crystal & symmetry & case & theory & remark & result & experimental value \\
\hline
tetragonal calcium rhodium nitride (CaRhN) & P4/mmm & - & MS-PBEl & - & electronic density of states near the Fermi level (within about 0.4 eV) 0.432 states/eV per atom & - \\
tetragonal ditungsten boride (W$_{2}$B) & I4/mcm & +4.5% uniaxial strain along [100], other dimensions held & DFT (r2SCAN) & - & average nearest-neighbour interatomic distance 2.397 Å; shortest bond length from W to its first coordination sphere 2.407 Å; maximum first-shell W–neighbour separation r$_{max}$ 3.102 Å & - \\
BaScAl & I4/mmm & - & PET-OMAD-S (machine-learned potential) & - & formation energy per atom -0.12 eV atom⁻¹ & - \\
tetragonal sodium aluminate (NaAlO$_{2}$) & P4$_{1}$2$_{1}$2 & - & hybrid DFT (HSE06) & - & theoretical band gap 5.47 eV & - \\
orthorhombic Cu2 Ge1 S2 Te1 & Imm2 & +2% uniaxial strain along [010] & DFT-PBEsol & - & elastic strain energy 2.396 meV atom⁻¹; longitudinal stress in uniaxial tension (+) or compression (−) 1.880 GPa & - \\
Nb2Ta & C2/m & +0.5% uniaxial strain along [100] & DFT (r2SCAN) & - & a 4.688 Å; unit-cell edge length b 4.654 Å; c-axis lattice parameter 5.481 Å; theoretical density 11.26 g cm⁻³; average nearest-neighbour interatomic distance 2.846 Å; shortest bond length from Ta to its first coordination sphere 2.863 Å & - \\
Cs2HSeI & P21/m & - & DFT (r2SCAN) & doubtful & direction-averaged hole mass m$_{h}$ (harmonic mean) 1.944 m0 & - \\
monoclinic Zn$_{3}$Al intermetallic & C2/m & -1% biaxial strain in the (010) plane & DFT-PBEsol & - & electronic density of states near the Fermi level (within about 0.2 eV) 0.278 states/eV per atom; ⟨v$_{F}$⟩ 13.47 10⁵ m/s & - \\
Li3Tl & Fm-3m & at 3 GPa & DFT (r2SCAN) & - & mean atomic volume 16.6 Å3/atom & Li3Tl (Fm-3m) at ambient pressure: volume 18.55 Å³/atom (diffraction) \\
orthorhombic ordered Sc$_{0.5}$In$_{0.5}$N & Pmmn & at 4 GPa & hybrid DFT (HSE06) & - & theoretical direct band gap 3.224 eV & - \\
monoclinic strontium zinc arsenide (SrZnAs) & C2/m & - & DFT-PBEsol & - & mean atomic volume 24.5 Å3/atom & - \\
monoclinic ZnCuAg$_{4}$ intermetallic & C2/m & - & r²SCAN+SOC & - & mean atomic volume 15.8 Å3/atom & - \\
rhombohedral Mg3 O8 Si2 Zn1 & R$\bar{3}$m & - & PET-OMAD-S (machine-learned potential) & - & elastic modulus C$_{44}$ 92.45 GPa; VRH Poisson's ratio 0.277; longitudinal acoustic velocity (polycrystalline average) 8.786 km s⁻¹; aggregate shear-wave velocity V$_{S}$ 4.878 km s⁻¹; Debye temperature from elastic constants 763.7 K & - \\
monoclinic As1 Ga2 In2 N1 P1 Sb1 & Pm & - & DFT (r2SCAN) & - & Γ-point frequency of the computational cell's topmost phonon branch 495.5 1/cm; formation energy referenced to the Pm phases of In$_{2}$Ga$_{2}$PSbAs$_{2}$ and In$_{2}$Ga$_{2}$PSbN$_{2}$ 42.08 meV atom⁻¹ & - \\
rhombohedral C2 O6 Rb1 Sc1 & R$\bar{3}$ & - & DFT (LDA) & - & formation energy per atom -2.37 eV atom⁻¹ & - \\
Mg3CdO4 & P-6m2 & - & r²SCAN-L & - & direction-averaged hole mass m$_{h}$ (harmonic mean) 1.108 m0 & - \\
tetragonal Zr$_{2}$Ti$_{2}$PbSn intermetallic & I4mm & - & DFT-PBEsol & without LO-TO splitting & highest Γ-point phonon frequency 276 1/cm & - \\
ScAlN2 & I41/amd & at 12 GPa & DFT-PBEsol & doubtful & lattice contribution to the c-axis thermal conductivity at 300 K 19.92 W/mK & - \\
4H-gallium selenide & - & -2% uniaxial strain along [11-20] & r²SCAN+D3(BJ) & without LO-TO splitting & highest Γ-point phonon frequency 314 1/cm & unstrained GaSe (ε, P-6m2): highest zone-centre phonon 308 cm⁻¹ (298 K, A1' mode, Raman) \\
Ba2ZnSeO6 & Fm-3m & - & hybrid DFT (HSE06) & - & formation energy per atom -1.77 eV atom⁻¹ & - \\
AlBiO4 & Cmmm & - & DFT (LDA) & - & mean atomic volume 11.0 Å3/atom & - \\
rhombohedral zinc gallium oxide (Zn$_{2}$Ga$_{2}$O$_{5}$) & R3m & on the lattice of Cd2Ga2O5 & hybrid DFT (HSE06) & - & theoretical direct band gap 2.278 eV & - \\
BeSiB & F-43m & on the lattice of BeAlB & r²SCAN+SOC & - & electronic density of states near the Fermi level (within about 0.2 eV) 0.342 states/eV per atom; ⟨v$_{F}$⟩ 10.33 10⁵ m/s; free-carrier plasma energy averaged over all directions 10.05 eV; orientationally averaged ρλ figure of merit 5.405 10⁻¹⁶ Ω m² & - \\
tetragonal barium strontium nickel silicide (BaSr$_{3}$Ni$_{4}$Si$_{4}$) & I4mm & - & DFT (r2SCAN) & - & mean atomic volume 24.5 Å3/atom & - \\